First-principles data

1. CsGeP (space group P3m1, No. 156): vdW-DF3-opt1 atomic volume 28.2 Å^3/atom
2. In3Zr (space group I4/mmm, No. 139), -1.2% biaxial strain in the (001) plane: PET-MAD-S 1.6 (machine-learned potential) atomic volume 21.8 Å^3/atom
3. BaBr2Cl2Cs2 (space group I4/mmm, No. 139): SevenNet-0 (machine-learned potential) atomic volume 47.6 Å^3/atom
4. B4AsN3 (space group P-43m): GFN1-xTB (tight binding) atomic volume 7.7 Å^3/atom
5. Mo2ReSSe5 (space group Cm, No. 8), -0.8% biaxial strain in the (001) plane: HSE06+D3(BJ) atomic volume 18.0 Å^3/atom
6. Au4Bi4SiSn (space group Pm, No. 6), -0.75% biaxial strain in the (001) plane: GGA-PBEsol atomic volume 25.0 Å^3/atom
7. Ag2Nb3 (space group I4/mmm, No. 139): r2SCAN+SOC atomic volume 17.7 Å^3/atom
8. Co2PdNi3As3 (space group Amm2): GGA-PBEsol atomic volume 12.3 Å^3/atom
9. Mg2N4SiSn (space group I-42m, No. 121), at 8 GPa: GGA-PBEsol atomic volume 11.5 Å^3/atom
10. HfNi2Si2 (space group I4/mmm, No. 139), at 5 GPa: PET-MAD-S 1.6 (machine-learned potential) atomic volume 12.9 Å^3/atom
11. HfCrPt4 (space group Pmmm): GGA-PBEsol (remark: not the ground state) atomic volume 15.3 Å^3/atom
12. As4Se7 (space group P-1, No. 2): rVV10 atomic volume 27.6 Å^3/atom
13. AgAuBaGe2 (space group F222, No. 22): optPBE-vdW atomic volume 23.8 Å^3/atom
14. Ta4Au (space group I4/m): DFT-LDA atomic volume 17.2 Å^3/atom
15. BaSrCa2O4 (space group Cmmm): TPSS atomic volume 16.9 Å^3/atom
16. NbTa2Ge2Si4 (space group C222): r2SCAN meta-GGA atomic volume 15.0 Å^3/atom
17. B6HfV2 (space group P6/mmm, No. 191): OFR2 atomic volume 8.5 Å^3/atom
18. BrCsK2O (space group P4/mmm, No. 123): GAM atomic volume 34.3 Å^3/atom
19. Au2Ba4O4S4Sr (space group Immm, No. 71): DFT-LDA atomic volume 21.2 Å^3/atom
20. Mg2Ge2PBi3 (space group C2): r2SCAN+rVV10 atomic volume 30.3 Å^3/atom
21. B20 nickel monosilicide (space group P2_13, No. 198), +1.2% uniaxial strain along [001]: HSE06 hybrid DFT atomic volume 11.1 Å^3/atom; vs experiment: unstrained NiSi (Pnma): volume 12.09 Å³/atom (diffraction)
22. N4NbTiZr2 (space group P3m1, No. 156): HISS atomic volume 10.8 Å^3/atom
23. Cs2NaTa3O9 (space group P-3m1): MACE-MPA-0+D3(BJ) (machine-learned potential) atomic volume 13.5 Å^3/atom
24. Al3Nb2Pt (space group Cmmm, No. 65): r2SCAN meta-GGA atomic volume 15.9 Å^3/atom
25. PtSe (space group P42/mmc): GGA-PBEsol atomic volume 21.3 Å^3/atom
26. BaO6Sr2Zn3 (space group C2, No. 5): SevenNet-l3i5 (machine-learned potential) atomic volume 16.4 Å^3/atom
27. SnTaV2 (space group Cmcm, No. 63): HSE06 hybrid DFT atomic volume 16.1 Å^3/atom
28. Ag2HgSSe3Si (space group Cm, No. 8): BEEF-vdW atomic volume 26.4 Å^3/atom
29. CaTiF6 (calcium fluorotitanate) (space group Fm-3m, No. 225), +2% uniaxial strain along [110]: r2SCAN meta-GGA atomic volume 17.5 Å^3/atom; vs experiment: unstrained CaTiF6 (R-3m): volume 16.99 Å³/atom (diffraction)
30. Cu2GaInS4 (space group I-4, No. 82): MS0 atomic volume 20.0 Å^3/atom
31. Ga3In2N4Sb (space group Imm2, No. 44): PET-MAD-S 1.6 (machine-learned potential) atomic volume 16.9 Å^3/atom
32. Na4ZnAsP (space group R3m): PBEsol+U atomic volume 25.5 Å^3/atom